Calculated properties

Calculations on a two-dimensional crystal of α-TiCl3 (R-3, rhombohedral) (2 monolayers) with rev-vdW-DF2 yield an electron work function of 5.4 eV.

Calculations on a LuF3(11-20) slab (P-3m1, trigonal) (d_slab = 3.9 Å) with PW91 yield a conduction band minimum below the vacuum level of 2.0 eV.

Calculations on an antimony substitutional on silicon (Sb_{Si}) (next to 4 Ge) in Ge3Si2C (P3m1, trigonal) (on 1 of 8 sublattice sites) with AM05 yield an electronic DOS in a window of about ±0.4 eV centered on the Fermi energy of 0.157 states/eV per atom.

Calculations on a sheet of ScGeBiTe4 (R3m) (1 layer) with HSEsol yield a calculated min. direct gap of 1.253 eV.

With PBEsol, we obtain for an Y2ScGaN4(11-20) slab (R3m, rhombohedral) (d_slab = 6.6 Å) a surface energy per unit area of 1.9 J/m².

With optB88-vdW, we obtain for Ga substituting for Sn in ZnSnSb2 (I-42d) (1 in 8) (remark: doubtful: it includes the strain energy of another functional's geometry) a substitution energy of -0.1 eV.

With LDA, we obtain for MgCuO2 (I4_1/amd, tetragonal) an electronic DOS in a window of about ±0.4 eV centered on the Fermi energy of 0.376 states/eV per atom.

With r²SCAN, we obtain for a niobium substitutional on hafnium (Nb_{Hf}) in HfTa4C5 (R-3m, rhombohedral) (on 1 of 4 sublattice sites) an electronic DOS in a window of about ±0.4 eV centered on the Fermi energy of 0.282 states/eV per atom.

Calculations on TaNbW2Se3S5 (Pm) with r2SCAN+D3(BJ) yield a cell volume per atom of 20 Å³ per atom.

With PBEsol, we obtain for a RuNiSi2(001) slab (P2_1, monoclinic) (d_slab = 13.7 Å) an average nearest-neighbor distance of 2.358 Å, a separation of the film's two opposite outermost atomic planes of 12.11 Å and a shortest interatomic distance of 2.327 Å.

Calculations on LiAsSe2 (Cc) with PW91 yield a cell volume per atom of 22 Å³ per atom. Experimentally, LiAsSe2 (Cc) has a volume of 21.74 Å³/atom (100 K, diffraction).

With rSCAN, we obtain for the (110) surface of TiVGe4 (F222) (6.5 Å film) an electronic DOS in a window of about ±0.2 eV centered on the Fermi energy of 0.558 states/eV per atom.

With HSE06, we obtain for a 3C-AlN(110) slab (d_slab = 12.4 Å) a valence band maximum below the vacuum level of 6.5 eV. As measured, AlN (P63mc) has an ionisation energy of 9.5 eV (air-exposed epitaxial film, unchanged after sputter and anneal, synchrotron ARUPS).

With PBE, we obtain for an A-type Sc2O3(0001) slab (d_slab = 11.1 Å) a calculated min. direct gap of 4.034 eV. In the lab, bulk Sc2O3 (Ia-3) shows a band gap of 6.3 eV.

Calculations on CsSnI2Br perovskite (P4/mmm, tetragonal) with revPBE yield a directional harmonic mean hole mass ⟨1/m_h*⟩⁻¹ of 0.048 m_0.

Calculations on a neutral vacant tin site (Va_{Sn}) in anatase-type SnO2 (30-atom supercell) with PBE yield a mean radial displacement of the defect's first coordination shell (positive outward) of 0.223 Å and a maximum host-atom displacement Δr_max of 0.598 Å.

Calculations on a neutral Li interstitial in AgI (I-4m2) (under +3% of biaxial strain in the (001) plane, 32-atom cell, Ag-rich) with PBE yield a defect formation enthalpy ΔH_f of -0.3 eV.

Calculations on Cs5AgSe3 (P-62m, hexagonal) with PET-OMAD-S+D3(BJ) (machine-learned potential) yield a formation enthalpy of -0.9 eV atom⁻¹.

Calculations on a two-dimensional crystal of graphite (C) (P6_3/mmc, hexagonal) (2 monolayers) with LDA yield a cleavage energy E_cl of 0.1 J/m².

With PBE, we obtain for an iron substitutional on copper (Fe_{Cu}) in A-site-ordered perovskite SrCu3Sn4O12 (on 1 of 6 sublattice sites) a lattice parameter a of 7.819 Å, a mean dopant-site bond length (CN = 4) of 2.031 Å and a change in average atomic volume of 0.660 %.

With PBEsol, we obtain for CdGa2Se4 (P-42m, tetragonal) (remark: doubtful) a ⟨ε_∞⟩ of 7.907 and a long-wavelength refractive index n_∞ averaged over polarisation directions of 2.812. In experiments on CdGa2Se4 (I-4), the electronic permittivity is 6.7 (in the basal plane).

Calculations on Hf2TiC3 (I4/mmm) with r²SCAN yield an electronic DOS in a window of about ±0.4 eV centered on the Fermi energy of 0.130 states/eV per atom.

Calculations on SnSi2Ge3 (Pmn21) with SevenNet-l3i5 (machine-learned potential) yield a bulk elastic modulus of 66 GPa.

Calculations on a NaY2ScS4(010) slab (C2/m, monoclinic) (d_slab = 5.8 Å) with r²SCAN yield a calculated band gap E_g of 0.0 eV.

Calculations on Hf2InN3 (Immm, orthorhombic) with PET-OMat-S (machine-learned potential) yield a Hill shear modulus of 91.80 GPa, a Young's modulus (Voigt–Reuss–Hill average) of 234.6 GPa, a highest zone-center phonon frequency of the computed cell of 474.4 cm⁻¹, a mixing enthalpy with respect to Fm-3m HfN and Fm-3m InN of 187.1 meV per atom, a Poisson's ratio from the Hill-averaged bulk and shear moduli of 0.278 and an aggregate compressional wave velocity V_P of 5.063 km/s.

Calculations on a MoReS2Te2(110) slab (Imm2, orthorhombic) (d_slab = 15.3 Å) with PBE yield a surface energy per unit area of 0.4 J/m².

Calculations on a hexagonal CdTe(10-10) slab (d_slab = 12.1 Å) with LDA (remark: doubtful: it includes the strain energy of another functional's geometry) yield a surface energy per unit area of 0.3 J/m².

With PBEsol, we obtain for the (010) surface of NiAl3 (C2/m) (4.2 Å film) an electron work function of 4.5 eV.

With r²SCAN, we obtain for P substituting for Te in a sheet of PtTe2 (12.5% P) (remark: doubtful) a valence band maximum below the vacuum level of 4.7 eV.

With LDA, we obtain for a neutral Si-on-Ge antisite (site 2 of 2) in GeSi4 (R3m) (40-atom cell, Si-rich) (remark: doubtful: it includes the strain energy of another functional's geometry) a defect formation enthalpy ΔH_f of 0.1 eV.

With PBEsol, we obtain for a rock salt SnSe(110) slab (Fm-3m, cubic) (d_slab = 14.7 Å) an electron work function of 4.1 eV. Experimentally, SnSe (Pnma) has a work function of 3.9 eV.

Calculations on a neutral vacant lead site (Va_{Pb}) (next to 4 S and 2 Se) in Pb5S4Se (C2/m, monoclinic) (30-atom supercell, referenced to the pure elements) with PBE (remark: doubtful) yield a defect formation enthalpy ΔH_f of 2.0 eV.